Simulation summary

AMSET without the carriers' screening of phonons (r2SCAN's bands fitted to HSE06's, with spin-orbit coupling) run on AlBa₃P₃ (Cmce) finished: POP share of the total electron scattering rate at 600 K (pure crystal) = 97 %, AMSET peak σS² along the most favourable axis divided by σS² along the least favourable axis at equal n-type doping and 600 K = 9.4, maximum n-type power factor along the best axis at 600 K (AMSET) = 5.1 μW/(cm K²), σ (AMSET, ne = 10¹⁹ cm⁻³, T = 600 K) = 10 S/cm, electron mobility at n = 10¹⁹ cm⁻³ and 600 K (AMSET) = 6 cm²/Vs
r2SCAN run on Ti3BiTe (P4/nmm), (001) surface finished: specific surface energy = 0.07 J m-2
r2SCAN run on InNb₆Sb (2 2 1) (Pm-3) finished: work function φ = 3.88 eV
r2SCAN run on CoNb₄Si (3 3 2) (P4/mcc), no spin finished: work function φ = 4.24 eV
phonons at Γ and the response to a field (r2SCAN) run on zinc-blende BePo (F-43m), temperature: 600, bands: hse06, carriers: holes, doping: 19 finished: DC dielectric constant specified in the AMSET settings = 9.7, effective polar phonon frequency in energy units = 57 meV
r2SCAN+U+rVV10 run on Fe₅Cu₂Li₅O₁₂ (Imm2) finished: calculated direct band gap = 1.45 eV
r2SCAN run on CaGdO2 (R-3m) finished: V/N = 14.1 Å^3/atom
Boltzmann equation in r2SCAN run on Gd₂Si₂O₇ (P2₁/c) finished: coherence fraction κC/(κP + κC) at room temperature from r2SCAN BTE calculations = 14.91 %, average relative linewidth ⟨Γ/ω⟩ at room temperature from the r2SCAN phonon Boltzmann equation = 1.85 %
r2SCANh, of the electrons alone, at long wavelengths run on α-PbO2-type TiO₂ finished: Δn = 0.217, refractive index (RI) = 2.485 [observed: TiO2 (phase not stated): size of the birefringence 0.287 (single crystal), refractive index 2.7 (at 632 nm, 298 K)]
r2SCAN run on Sc₂AsSe (C2/m) finished: bulk modulus = 89 GPa
Boltzmann equation in r2SCAN run on Ti₄SrO₉ (P4/n) (remark: relaxed again to a c axis 7% shorter than its try's) finished: coherence fraction κC/(κP + κC) at room temperature from r2SCAN BTE calculations = 6.96 %, r2SCAN Boltzmann-transport lattice thermal conductivity anisotropy (highest/lowest direction) at room temperature = 2.26, minimum over directions of the r2SCAN lattice thermal conductivity (LTC) at room temperature = 3.49 W m-1 K-1, average relative linewidth ⟨Γ/ω⟩ at room temperature from the r2SCAN phonon Boltzmann equation = 1.40 %, κl,avg (300 K, phonon BTE, r2SCAN) = 6.44 W m-1 K-1
r2SCAN run on Pd₅Nb₄ (I4/mmm) finished: V/N = 16.1 Å^3/atom
AMSET without the carriers' screening of phonons (r2SCAN's bands fitted to HSE06's, with spin-orbit coupling) run on BiRbTe₂ (R-3m) finished: μh (AMSET, 600 K) = 2 cm²/Vs, (S²σ)_max for hole doping (AMSET, T = 600 K) = 5.4 μW/(cm K²), Seebeck coefficient calculated with AMSET at 600 K and a hole concentration of 10¹⁹ cm⁻³ = 517 μV/K, peak p-type ZT at 600 K with an assumed lattice thermal conductivity = 0.28, AMSET hole mobility along the second-best axis at 600 K = 3 cm²/Vs, 1/τ_POP (holes, pure crystal, 600 K) = 485.9 per ps
HSEsol run on Li2ErCuBr6 (C2) finished: mass density = 4.60 g/cm³, E_compound − E_competing phases = 27 meV atom⁻¹
HSE06 run on ZnCN₂ (P4₂/mmc) finished: calculated bandgap energy = 3.86 eV [observed: ZnCN2 (I-42d): band gap 4.32 eV (indirect gap)]
HSE06 run on FeSi-type RuSi (P213) finished: calculated direct band gap = 0.83 eV, calculated band gap including spin-orbit coupling = 0.65 eV [observed: band gap 0.26 eV (electrical transport), band gap 0.31 eV (activated resistivity)]
r2SCAN+U run on CuV₂P₃O₁₂ (R-3c) finished: calculated direct band gap = 0.44 eV
linear response in r2SCAN run on Al₂ZnLi₃ (I4₁/amd), spin-orbit: if heavy finished: dimensionless e-ph coupling constant = 0.26
phonons alone in r2SCAN, at 300 K run on La2Al7 (P-3m1) finished: mean free path of conduction electrons at room temperature with the r2SCAN meta-GGA = 8.8 nm
r2SCAN run on Zr₂Ge (1 1 2) (I4/mcm) finished: work function φ = 3.47 eV
r2SCAN run on Cu₄Pr₃Si₄ (Immm) finished: V/N = 18.4 Å^3/atom
DD-RSH-CAM with spin-orbit coupling run on Pb2Lu2O7 (Fd-3m) finished: calculated bandgap energy = 2.93 eV
r2SCAN run on CoZrP (0 1 3) (Pnma), no spin finished: specific surface energy = 2.13 J m-2
r2SCAN+rVV10 run on Be₄CdTe₅ (I-4) finished: bulk modulus = 56 GPa